How well do first-principles methods describe LiScGe2O6 (P21/c)?

### Bulk modulus
| source | value | notes |
|---|---|---|
| r2SCAN meta-GGA | 88 GPa | calculated |
| lab | 85.6 GPa | single crystal, single-crystal X-ray diffraction in a diamond-anvil cell |